First-principles data

crystal	space group	system	experiment	theory	remark	result
KLuIrO4	I4mm	-	-	GGA-PBE	-	DOS within ~0.2 eV of EF 0.624 states/eV per atom
NbWMo2	Cmm2	under uniaxial strain of +1.5% in the [100] direction	-	GGA-PBE	-	DOS within ~0.2 eV of EF 0.495 states/eV per atom; mean magnitude of the group velocity on the Fermi surface 6.761 10⁵ m/s; strain-induced change in total energy 4.126 meV atom⁻¹; tension-positive uniaxial stress 5.154 GPa
Ti2MoIrSi4	Pm	biaxially strained by -3% in the (001) plane	-	GGA-PBE	doubtful: the average over energy may be far from the value at the Fermi level itself, and can even change the other way	DOS within ~0.2 eV of EF 0.491 states/eV per atom
TiN (titanium mononitride)	-	-	shear modulus 192 GPa (cubic), Young's modulus 440 GPa, C11 625 GPa (cubic), C12 165 GPa (cubic)	GGA-PBE	-	DOS within ~0.2 eV of EF 0.426 states/eV per atom; mean magnitude of the group velocity on the Fermi surface 7.008 10⁵ m/s; Hill-averaged shear modulus GH 185.2 GPa; modulus of elasticity (Hill average) 454.6 GPa; second-order elastic constant C11 578.5 GPa; second-order elastic constant C12 127.8 GPa
MnNi2Zn	Pmmm	+1.5% shear strain between [010] and [100]	-	GGA-PBEsol	-	DOS within ~0.2 eV of EF 0.418 states/eV per atom; mean magnitude of the group velocity on the Fermi surface 4.693 10⁵ m/s; spin polarization near the Fermi level 6.48 %; largest on-site spin moment 3.558 Bohr magnetons; strain-induced change in total energy 1.074 meV atom⁻¹; tangential stress 1.962 GPa
MnAuNiIn	F-43m	+2.25% shear, axes [110] and [001]	-	GGA-PBEsol	-	DOS within ~0.2 eV of EF 0.569 states/eV per atom; mean magnitude of the group velocity on the Fermi surface 5.748 10⁵ m/s; spin polarization near the Fermi level -29.63 %; largest on-site spin moment 3.685 Bohr magnetons; strain-induced change in total energy 1.293 meV atom⁻¹; tangential stress 1.179 GPa
Co7Pd3	P3m1	-	-	GGA-PBEsol	-	DOS within ~0.2 eV of EF 0.928 states/eV per atom; spin polarization near the Fermi level -67.19 %; largest on-site spin moment 1.889 Bohr magnetons
TiPbS2Se2	P3m1	+1.5% biaxial strain in the (0001) plane	-	DFT-LDA	-	DOS within ~0.2 eV of EF 0.297 states/eV per atom
W2AlN3	Immm	P = 4 GPa	-	GGA-PBE	-	DOS within ~0.2 eV of EF 0.255 states/eV per atom
beta-iron monoboride	-	-	ordered moment 1.1 μB (for Fe, 4 K, magnetisation)	GGA-PBE	-	DOS within ~0.2 eV of EF 0.798 states/eV per atom; spin polarization near the Fermi level -72.16 %; largest on-site spin moment 1.233 Bohr magnetons
HfWSe5	I4mm	-	-	r²SCAN	-	DOS within ~0.2 eV of EF 0.556 states/eV per atom
Ti2PdNiSi4	Pm	P = 3 GPa	-	AM05	-	DOS within ~0.2 eV of EF 0.445 states/eV per atom
Mn5NiSnGe	Amm2	-	-	GGA-PBE	-	DOS within ~0.2 eV of EF 0.847 states/eV per atom; spin polarization near the Fermi level 7.98 %; largest on-site spin moment 2.039 Bohr magnetons
SrScIr4	F-43m	biaxially strained by +4.5% in the (001) plane	-	GGA-PBEsol	-	DOS within ~0.2 eV of EF 0.791 states/eV per atom; strain-induced change in total energy 26.66 meV atom⁻¹; average of the two in-plane principal stresses (tension taken as positive) 4.972 GPa
Mn2PtPd5	P4/mmm	at the lattice parameters of Mn2PtNi5	-	r²SCAN	-	DOS within ~0.2 eV of EF 0.691 states/eV per atom; spin polarization near the Fermi level -3.30 %; largest on-site spin moment 3.776 Bohr magnetons
NbPt2Se6	C2/m	at the lattice parameters of NbPt2S6	-	DFT-LDA	-	DOS within ~0.2 eV of EF 0.460 states/eV per atom
AgIn2	I4/mcm	at the lattice parameters of NiIn2	-	GGA-PBEsol	doubtful	DOS within ~0.2 eV of EF 0.355 states/eV per atom
cubic Laves phase MgZn2	-	biaxially strained by -3% in the (001) plane	-	MS2	-	DOS within ~0.2 eV of EF 0.241 states/eV per atom
EuPd2Ge2	P4/nmm	biaxially strained by +1.5% in the (110) plane	-	GGA-PBE	doubtful	DOS within ~0.2 eV of EF 1.097 states/eV per atom; spin polarization near the Fermi level 54.66 %
AuCdSn2	P-3m1	biaxially strained by +1.5% in the (10-10) plane	-	r²SCAN	-	DOS within ~0.2 eV of EF 0.345 states/eV per atom
BaSrRu2O6	Imm2	under uniaxial strain of +1.5% in the [010] direction	-	GGA-PBEsol	-	DOS within ~0.2 eV of EF 0.512 states/eV per atom; spin polarization near the Fermi level -13.47 %; largest on-site spin moment 1.138 Bohr magnetons; strain-induced change in total energy 2.043 meV atom⁻¹; tension-positive uniaxial stress 3.616 GPa
CuIn	R-3m	-	-	revPBE	-	DOS within ~0.2 eV of EF 0.399 states/eV per atom
WCr3Al2C2	P3m1	-	-	GGA-PBEsol	-	DOS within ~0.2 eV of EF 0.791 states/eV per atom
NbSSe	R3m	-	-	rSCAN	-	DOS within ~0.2 eV of EF 0.836 states/eV per atom; mean magnitude of the group velocity on the Fermi surface 2.470 10⁵ m/s
hexagonal close-packed elemental tin	-	-	-	PBE+rVV10L	-	DOS within ~0.2 eV of EF 0.522 states/eV per atom
MoAsBr	P-6m2	-	-	rSCAN	-	DOS within ~0.2 eV of EF 0.865 states/eV per atom
TaS2 (tantalum(IV) sulfide)	-	2D slab	-	GGA-PBEsol	-	DOS within ~0.2 eV of EF 0.494 states/eV per atom; average in-plane Young's modulus Y2D 101.4 N/m
ReMoO6	-	2D slab, at the lattice parameters of WMoO6	-	DFT-LDA	-	DOS within ~0.2 eV of EF 0.182 states/eV per atom
B2 CoFe	Pm-3m	+1% uniaxial strain along [111]	unstrained CoFe (ordered CsCl type, Pm-3m): ordered moment 3.05 μB (for Fe, approximate)	WC	-	DOS within ~0.2 eV of EF 0.757 states/eV per atom; mean magnitude of the group velocity on the Fermi surface 3.748 10⁵ m/s; spin polarization near the Fermi level -58.57 %; largest on-site spin moment 2.732 Bohr magnetons
In2Al2N3Sb	P3m1	P = 2 GPa	-	DFT-LDA	-	DOS within ~0.2 eV of EF 0.149 states/eV per atom
LaNiGa2	Cmmm	under uniaxial strain of +1.2% in the [010] direction	-	GGA-PBE	-	DOS within ~0.2 eV of EF 0.716 states/eV per atom; strain-induced change in total energy 1.013 meV atom⁻¹; tension-positive uniaxial stress 1.563 GPa
Ag	Fm-3m	-	-	DFT-LDA	-	DOS within ~0.2 eV of EF 0.263 states/eV per atom; mean magnitude of the group velocity on the Fermi surface 14.16 10⁵ m/s